First-principles data

Crystal; Space group; Case; Functional; Remark; Volume [Å³ per atom]; experiment
SnIn2FeO6; R-3, #148; spins alternating (0001) planes; DFT (r2SCAN); doubtful: the cell isn't fully relaxed; 12.4; -
μ-Ni7Ta6; -; -; N12; -; 13.4; -
GaCoRuZr; P4_2/mmc, #131; -; DFT (PBEsol); -; 14.3; -
W2Si; P-31m, #162; -; DFT (PBEsol); -; 17.5; -
Sc4Ag2MgAl; R-3m; +1.5% uniaxial strain along [11-20]; PET-OMat-S (machine-learned potential); -; 21.0; -
PbSnO3 (lead metastannate); R3c, #161; -; WC; -; 13.7; PbSnO3 (Fd-3m): volume 15.39 Å³/atom (diffraction)
YHf2Al4; I4/mmm; -; BEEF-vdW; -; 20.3; -
CoCaF5; C2/m, #12; -; DFT (PBEsol); -; 14.5; -
C18H4Cl4As4S4; P-1; -; rVV10; -; 15.9; -
TaCo2Si2; I4/mmm, #139; +2.4% biaxial strain in the (100) plane; DFT (PBEsol); -; 12.7; -
Zr2B3; Cmcm, #63; -1% uniaxial strain along [001]; HISS; -; 11.3; -
Ag5Ti2; R-3m, #166; -; DFT (PBEsol); -; 16.7; -